When BiSbSe3 (#9) is calculated with HSE06@PBE, the calculated energy gap is 1.18 eV. When a two-dimensional crystal of WO2 (untwisted bilayer, O facing a hollow of the other layer) is calculated with rev-vdW-DF2, the lattice parameter a is 2.831 Å, the average distance from each atom to its closest neighbor is 2.051 Å, the thickness between the outermost atoms is 7.510 Å and the distance between the centres of the two layers is 5.032 Å. We ran PBE+D2 on NbMoS4 (#187) (remark: doubtful) and found that its DOS near EF (about ±0.4 eV) is 0.359 states/eV per atom. When MgZnO2 (P3m1) is calculated with hybrid DFT (HSE06), the calculated energy gap is 3.50 eV. Experiment gives Mg0.5Zn0.5O (alloy) a band gap of 4.5 eV (film, metastable solid solution). When a sheet of InGaSTe (two layers, turned 180°, S over Te) is calculated with PBE+D3(BJ), the lattice parameter a is 3.983 Å, the average distance from each atom to its closest neighbor is 2.599 Å, the thickness between the outermost atoms is 13.98 Å and the distance between the centres of the two layers is 8.905 Å. When a sheet of InTe (two layers, parallel, Te over In) is calculated with PBE+D3(BJ), the calculated direct band gap is 1.098 eV. We ran r²SCAN+rVV10 on LiInAu2B4C4 (#164) (superlattice period 2 + 2) and found that its calculated energy gap is 0.00 eV. When Cs2IBr (#123) (superlattice period 1 + 1) is calculated with AM05, the bulk modulus is 10 GPa. When Li2Al3Ag3 (#59) (superlattice period 2 + 2) is calculated with PET-MAD-S 1.6 (machine-learned potential), the G_VRH is 27.60 GPa, the aggregate Young's modulus Y (VRH) is 72.87 GPa, the polycrystalline Poisson's ratio ν (Hill average) is 0.320, the polycrystalline longitudinal elastic wave velocity vl is 4.382 km s⁻¹, the polycrystalline shear wave velocity is 2.254 km s⁻¹ and the Debye temperature ΘD from the average sound velocity is 298.3 K. We ran optB88-vdW on PtPdTe2SeS (#6) (superlattice period 2 + 2) and found that its formation energy is -0.28 eV/atom. We ran DFT (LDA) on TaNbCN (#187) (superlattice period 2 + 2) and found that its DOS near EF (about ±0.4 eV) is 0.476 states/eV per atom. We ran GW (G₀W₀@LDA) on rutile TiO2 (#136) and found that its calculated energy gap is 3.19 eV. When it is measured, the band gap is 3.05 eV (rutile). When Ni2MnFe (#187) (superlattice period 1 + 1) is calculated with MEAM (force field), the bulk modulus is 170 GPa. When Bi4O4TeS (P4/nmm) (2 + 2 superlattice) is calculated with SCAN, the calculated energy gap is 0.00 eV. When LiAgGa2O4 (#156) (superlattice period 1 + 1) is calculated with DFT-PBEsol, the formation energy is -1.45 eV/atom. When Sn2Ge2TeSSe2 (#6) (superlattice period 1 + 1) is calculated with MS2, the electron effective mass is 0.23 m0.